{"formula": "Cu3 S4", "sg": "Fd3̄m", "xc": "SCAN", "remark": "doubtful: it includes the strain energy of another functional's geometry", "formation enthalpy [eV atom⁻¹]": -0.10}
{"formula": "Ge1 O7 Sc2 Sn1", "sg": "Cm", "xc": "MACE-MPA-0 (machine-learned potential)", "V/N [Å³/atom]": 13.8}
{"formula": "zinc-blende CdTe", "sg": "F-43m", "xc": "r2SCAN meta-GGA", "remark": "without LO-TO splitting", "maximum zone-center phonon frequency (no LO-TO splitting) [cm-1]": 136, "lab value": "highest zone-centre phonon 141 cm⁻¹ (Raman scattering)"}
{"formula": "Cd1 Ni3 O4", "sg": "Pm3̄m", "case": "+0.5% strain applied along the [111] axis", "xc": "GGA-PBEsol", "remark": "doubtful", "mean density of states in a window of roughly ±0.2 eV centred on E_F [states/eV per atom]": 0.845, "degree of spin polarisation around E_F [%]": -13.84, "largest single-site spin moment (m_max) [μ_B]": 0.440, "strain energy per atom [meV atom⁻¹]": 0.058}